First-principles data

rev-vdW-DF2 gives SnGeSeTe in Pm (at p = 1.5 GPa) an a of 4.482 Å, a b of 4.139 Å, a c-axis lattice parameter of 11.45 Å, a density of 6.221 g/cc, an average nearest-neighbor distance ⟨dNN⟩ of 2.723 Å and a smallest first-neighbour distance of germanium of 2.533 Å. PBE predicts that Sr2HfTiO6 in Amm2 (remark: doubtful) has an electron effective mass of 2.87 mₑ. PET-MAD-S 1.6 (machine-learned potential) gives AgPd6AuSn4 in P-3m1 a C44 of 18.63 GPa, a Poisson's ratio (Voigt–Reuss–Hill average) of 0.407, a speed of sound (longitudinal, polycrystalline) of 3.624 km s⁻¹, a transverse sound velocity vt of the polycrystalline aggregate of 1.438 km s⁻¹ and a Debye characteristic temperature from elastic data of 187.2 K. MEAM (force field) predicts that Fe3Co2Mn in P-3m1 has a mean atomic volume of 11.7 Å^3/atom. PBE predicts that Zn2STe in P-4m2 (-3% biaxial strain in the (001) plane, other dimensions held) (remark: without LO-TO splitting) has a highest Γ-point phonon frequency of 273 cm^-1. rSCAN predicts that Ga6Al2NP7 in Pm (+1.6% biaxial strain in the (100) plane) has a calculated energy band gap of 1.05 eV. WC gives Rb4SnO4 in P-1 (+3% [100] uniaxial strain) an electron effective mass of 0.41 mₑ. PBE+D3(BJ) predicts that Ga6TeS2Se3 in P321 (-1.2% biaxial strain in the (0001) plane) has an a of 6.445 Å, a c-axis lattice parameter of 16.15 Å, a density of 4.842 g/cc, an average nearest-neighbor distance ⟨dNN⟩ of 2.432 Å, a smallest first-neighbour distance of gallium of 2.360 Å and a d_max from Ga to its first coordination shell of 2.642 Å. In experiments on CuF2 (P21/c), the ordered moment is 0.75 μB (for Cu, at 1.9 K, by neutron diffraction, on a powder). HSEsol predicts that CuF2 in Pbca (remark: not the ground state) has a maximum local spin moment of 0.830 μB. PBE gives NiCu5 in P4/mmm a mean atomic volume of 11.8 Å^3/atom. MS2 gives PbSnBi2 in P3m1 (+1.5% (0001) biaxial strain, out-of-plane dimension fixed) (remark: doubtful) an avg. Fermi velocity vF of 5.676 10⁵ m/s. Experiment gives WSi2 (I4/mmm) a volume of 13.48 Å³/atom (diffraction). PW91 gives tetragonal WSi2 a mean atomic volume of 13.7 Å^3/atom. r²SCAN gives Ta3W3C2N in P3 a density of electronic states g(E) within roughly 0.2 eV on either side of the Fermi level of 0.376 states/eV per atom. In experiments on SnSe2 (phase not stated), the band gap is 1.0 eV (indirect, bulk). vdW-DF-cx gives SnSe2 in Ibam a calculated energy band gap of 0.83 eV. PBE gives ZrGeO4 in Cmmm a heat of formation of -2.44 eV atom⁻¹. PBE predicts that Zr2OsCu in P4/mmm has an a of 3.261 Å, a c-axis lattice parameter of 6.639 Å, a density of 10.26 g/cc, an average nearest-neighbor distance ⟨dNN⟩ of 2.838 Å, a smallest first-neighbour distance of copper of 2.846 Å and a d_max from Cu to its first coordination shell of 2.846 Å. r²SCAN gives Li2AuSn in F-43m a heat of formation of -0.56 eV atom⁻¹. PBEsol gives Sc4YInN6 in C2/m a calculated energy band gap of 0.71 eV. PBE predicts that Cu3Sn in Pmmn (-1.6% biaxial strain parallel to (001)) has a d_max from Cu to its first coordination shell of 3.108 Å and a (001) out-of-plane strain of 2.270 %. SevenNet-0 (machine-learned potential) predicts that Na2MnV3O8 in R3 (remark: not the ground state) has a compression modulus of 95 GPa. MACE-MPA-0 (machine-learned potential) gives RuAl2B6 in R-3m a C44 of 17.89 GPa and a Poisson's ratio (Voigt–Reuss–Hill average) of 0.403. PET-OMat-S (machine-learned potential) gives Fe5ZnO8 in F-43m (+1.2% [110] uniaxial strain) an E_strain of 0.865 meV/atom and an applied uniaxial stress (σ > 0 for tension) of 1.967 GPa. PBEsol gives PtPdSi2 in P2_1/m a mean atomic volume of 14.7 Å^3/atom. PBE gives Al2TaNbO8 in Cm a smallest first-neighbour distance of aluminum of 1.811 Å and a d_max from Al to its first coordination shell of 1.954 Å.